Calculated properties

DFT (PBEsol) gives Li₂Na₂OS (R3̄m) (remark: doubtful) a hole mass (harmonic mean over directions) of 0.929 m_e.

HSE06@PBE predicts that Al₂CS (R3m) (-2.4% biaxial strain in the (0001) plane) has a theoretical smallest direct gap of 2.679 eV.

DFT (PBE) gives ZrO2 (P42/nmc) (+3.6% biaxial strain in the (001) plane) (remark: without LO-TO splitting) a top optical phonon of 593 cm⁻¹. Experimentally, unstrained ZrO2 (tetragonal, P42/nmc) has a highest zone-centre phonon of 648 cm⁻¹ (powder, Raman spectroscopy).

GFN1-xTB (tight binding) gives Mo₃WS₈ (P6̄m2) (-0.8% biaxial strain in the (0001) plane) (remark: doubtful: it relaxed to a cell whose proportions differ from the given one's by over 8%; without LO-TO splitting) a top optical phonon of 449 cm⁻¹.

CHGNet 0.3.0+D3(BJ) (machine-learned potential) gives MoW₃S₈ (P6̄m2) (-3% biaxial strain in the (0001) plane) a volume of 17 Å³ per atom.

DFT-LDA gives 3C-carborundum a volume of 10 Å³ per atom. Experiment gives it a volume of 10.35 Å³/atom (diffraction).

MACE-MPA-0 (machine-learned potential) predicts that InGaAlSb3 (P3m1) (+1.2% uniaxial strain along [11-20]) has a lowest optical phonon at the zone centre (negative if imaginary) of 38.28 cm⁻¹.

PET-OMAD-S (machine-learned potential) gives RuTiW₂O₈ (Pm) (+1.5% biaxial strain in the (001) plane) an energy relative to the unstrained cell of 3.823 meV/atom and a mean in-plane stress, positive in tension of 3.561 GPa.

HSE06 hybrid DFT gives a two-dimensional crystal of ScSbSeTe₂ (+2% biaxial strain in its plane) (remark: doubtful) an ionization potential of 5.7 eV.

DFT-LDA predicts that AlB2-type ZrB2 (P6/mmm) has a volume of 10 Å³ per atom. When it is measured, the volume is 10.18 Å³/atom (diffraction).

MACE-MPA-0 (machine-learned potential) gives TaNb₂CN₂ (P3m1) (remark: without LO-TO splitting) a top optical phonon of 530 cm⁻¹.

PBE+D3(BJ) gives AgP₂SbSe₆ (C2) a mean distance from the Sb site to its 6 nearest neighbours of 2.888 Å.

LAK gives ReMoSe₄ (P6̄m2) (remark: doubtful: it includes the strain energy of another functional's geometry) an energy of formation of -0.3 eV per atom.

DFT-LDA gives InAlSb₂ (P4̄m2) (+1.5% uniaxial strain along [001]) a volume of 31 Å³ per atom.

DFT (PBEsol) predicts that Rh₃LaB (Pm3̄m) has a volume of 15 Å³ per atom. As measured, it has a volume of 15.42 Å³/atom (diffraction).

DFT (PBEsol) gives SnCu₃ (P6₃/mmc) (-1.5% uniaxial strain along [1-100]) (remark: doubtful: the k-mesh, or the interpolation on it, may be too coarse) an energy relative to the unstrained cell of 0.626 meV/atom.